- RuB<sub>2</sub> (Pnma): r2SCAN+rVV10 total magnetic moment per atom 0.00 μB per atom
- Ca<sub>2</sub>Ru<sub>5</sub>Ga<sub>9</sub> (I4/mmm): isotropic Eliashberg theory in r2SCAN T<sub>c</sub> from the isotropic Eliashberg equations using r2SCAN with any SOC correction applied 0.0 K
- PrCu2Si2 (No. 139): r2SCAN, from the optical spectrum free-carrier plasma energy 5.25 eV
- ScOF (P4/mmm): r2SCAN+rVV10 total magnetic moment per atom 0.00 μB per atom
- Sr3V2O8 (R-3m): DFT-HSE06 calculated E<sub>g</sub>^dir 5.48 eV, calculated band-gap energy (incl. SOC) 5.29 eV [experiment: optical gap = 3.85 eV (rhombohedral, fundamental absorption boundary, optical absorption), band gap = 3.45 eV (powder, 295 K, UV-visible diffuse reflectance)]
- La<sub>3</sub>Ag<sub>2</sub>Zn<sub>2</sub>Si<sub>4</sub> (Immm): DFT-r2SCAN ρ 6.23 g/cm3, energy above the convex hull of competing phases 19 meV per atom, E<sub>coh</sub> 4.17 eV/atom, density of states at the Fermi energy 0.48 per eV per atom
- Sc<sub>4</sub>Ti<sub>3</sub>O<sub>12</sub> (P-1): DFT-HSE06 calculated bandgap 4.53 eV
- Ag<sub>2</sub>CdSiS<sub>4</sub> (Pc), carriers: holes, per-atom: 0.1: DFT-PBEsol critical temperature for superconductivity with p-type doping of 0.1 holes per atom 1.8 K, critical temperature for superconductivity in anisotropic theory under p-type doping of 0.1 holes per atom 2.1 K, λ<sub>ep</sub> (hole-doped, 0.1 h⁺/atom) 0.57, logarithmic average phonon frequency ω<sub>log</sub> at 0.1 holes per atom 10.0 meV
- ScTi4N5 (C2/m): anisotropic Eliashberg theory in PBEsol critical temperature within the anisotropic Migdal–Eliashberg formalism 4.4 K
- LiNd<sub>6</sub>O<sub>4</sub>(BO<sub>3</sub>)<sub>3</sub>F<sub>2</sub> (001) surface (C2/c): DFT-r2SCAN surface energy per unit area 0.77 J m-2
- Cu2ZnGeTeS3 (P1), temperature: 300: Boltzmann equation in r2SCAN average lattice thermal conductivity at 300 K from the Boltzmann transport equation with r2SCAN 6.25 W/(m·K), smallest principal value of the lattice thermal conductivity tensor at 300 K from the Boltzmann transport equation with r²SCAN 5.90 W/(m·K), lattice thermal conductivity anisotropy ratio κ<sub>max</sub>/κ<sub>min</sub> at 300 K (BTE, r2SCAN) 1.09, r2SCAN Boltzmann-equation mean phonon linewidth relative to frequency at 300 K 2.77 %, proportion of κ<sub>L</sub> due to wave-like phonon tunnelling at 300 K (Boltzmann equation, r2SCAN) 1.74 %
- Rh<sub>3</sub>CuAl<sub>2</sub> (P-3m1): DFT-r2SCAN highest Γ-point phonon frequency without LO–TO splitting 323 cm-1, lowest optic-mode frequency ω<sub>opt</sub>,min 163 cm-1, root-mean-square vibrational frequency 226.8 cm-1
- Ba<sub>2</sub>Ti<sub>5</sub>O<sub>9</sub> (P4/mmm): G0W0 from r2SCAN quasiparticle band narrowing at the Fermi energy (G₀W₀ on top of r²SCAN) -1 %, r2SCAN+G0W0 occupied QP bandwidth 7.75 eV, G0W0 quasiparticle weight at the Fermi level (r2SCAN starting point) 0.584
- chalcopyrite CdSiAs<sub>2</sub>, temperature: 600, bands: hse06, doping: 20: Boltzmann transport at a constant relaxation time (r2SCAN's bands fitted to HSE06's, with spin-orbit coupling) CRTA Seebeck coefficient α at a p-type carrier density of 10²⁰ cm⁻³ and 600 K 187 uV/K, transport effective mass of holes for p = 10²⁰ cm⁻³ at 600 K 0.49 mₑ, complexity factor (p-type, 10²⁰ carriers/cm³, 600 K) 2.6, power factor S²σ at optimal hole doping at 600 K for a relaxation time of 10 fs 35.7 μW/(cm K²), maximum p-type power factor along the best axis at 600 K (τ = 10 fs) 37.1 μW/(cm K²), p-type PF_best/PF_worst at 600 K and the optimal doping for the best axis 1.1
- AgIn<sub>2</sub>AsS<sub>2</sub> (I-4m2): r2SCAN+rVV10 B<sub>0</sub> 61 GPa
- Ga<sub>3</sub>AsTeSe<sub>2</sub> (Cm): rev-vdW-DF2 average volume per atom 26.5 A^3/atom
- Zn<sub>2</sub>SnS<sub>4</sub> (I-4), temperature: 300: Boltzmann equation in r2SCAN average lattice thermal conductivity at 300 K from the Boltzmann transport equation with r2SCAN 9.65 W/(m·K), lowest directional κ<sub>L</sub> at 300 K (r2SCAN) 9.60 W/(m·K), lattice thermal conductivity anisotropy ratio κ<sub>max</sub>/κ<sub>min</sub> at 300 K (BTE, r2SCAN) 1.02, r2SCAN Boltzmann-equation mean phonon linewidth relative to frequency at 300 K 1.07 %, proportion of κ<sub>L</sub> due to wave-like phonon tunnelling at 300 K (Boltzmann equation, r2SCAN) 0.70 %
- Ti3AlC2 (P63/mmc): r2SCAN, at 300 K with vibrations equilibrium volume at 300 K (r2SCAN + phonons) 12.79 A^3/atom
- YCrB<sub>4</sub> (110) surface (Pbam): DFT-PBEsol work function 3.69 eV
- Th<sub>3</sub>Si<sub>2</sub> (100) surface (P4/mbm): DFT-r2SCAN surface energy per unit area 1.52 J m-2
- Bi<sub>2</sub>O<sub>2</sub>S (Pnnm): HSE06 with spin-orbit coupling E<sub>inv</sub> (HSE06, negative for inverted bands) 1.64 eV, HSE06+SOC band gap 1.24 eV, topological bandgap E<sub>g</sub>,topo (HSE06) 0.00 eV
- S<sub>4</sub>N<sub>4</sub> (I-42m): DFT-r2SCAN shear modulus 3 GPa, tensile modulus 6 GPa
- Sc3TaRu3 (R3m): r2SCAN, with independent particles k (film, λ = 365 nm) 3.43, refractive index n of the film at 365 nm 3.12
- Gd<sub>4</sub>O<sub>4</sub>Se<sub>3</sub> (Amm2): HSE06 with independent particles electronic dielectric constant ε<sub>∞</sub> (HSE06, IPA) 6.96, optical absorption coefficient at 193 nm (HSE06 bands) 67.21 per μm
- Ir, spin-orbit: if heavy: Ziman's formula (on r2SCAN's electron-phonon coupling, with PBEsol's spin-orbit correction) temperature coefficient of the phonon-limited resistivity at 300 K (r2SCAN, with any spin-orbit correction) 0.361 % per K
- In<sub>6</sub>Se<sub>7</sub> (001) surface (P2<sub>1</sub>/m): r2SCAN+rVV10 surface energy per unit area 0.34 J m-2
- Ga<sub>2</sub>VO<sub>4</sub> (P4<sub>1</sub>22): r2SCAN+U largest local moment 2.16 μ_B, magnetization 0.00 T, energetic preference for ferromagnetism over the lowest-lying alternative ordering -176 meV per magnetic atom
- RbAu<sub>4</sub>In<sub>6</sub> (P-6m2): DFT-r2SCAN shear modulus 24 GPa, tensile modulus 65 GPa
- BiScO3 (R3c): r2SCAN+rVV10 shear modulus 44 GPa, tensile modulus 116 GPa
- Rb2Ge2S5 (C2/c), (130) surface: DFT-r2SCAN surface energy per unit area 0.19 J m-2
- LaMoO3 (Pnma): r2SCAN+U (remark: without scattering by spins) a-axis lattice thermal conductivity κ<sub>lat</sub> at 300 K (r2SCAN+U, phonon BTE) 5.28 W/(m·K), b-axis κ<sub>L</sub> at 300 K from the phonon BTE with r2SCAN+U 4.97 W/(m·K), phonon thermal conductivity in the c direction at 300 K from the BTE with r2SCAN+U force constants 5.39 W/(m·K), maximum directional κ<sub>L</sub> at 300 K from the r2SCAN+U phonon Boltzmann transport equation 5.39 W/(m·K), average lattice thermal conductivity of the isotopically pure crystal at 300 K (BTE, r2SCAN+U) 5.26 W/(m·K)
- PtInGe (F-43m): r2SCAN+rVV10 average volume per atom 19.9 A^3/atom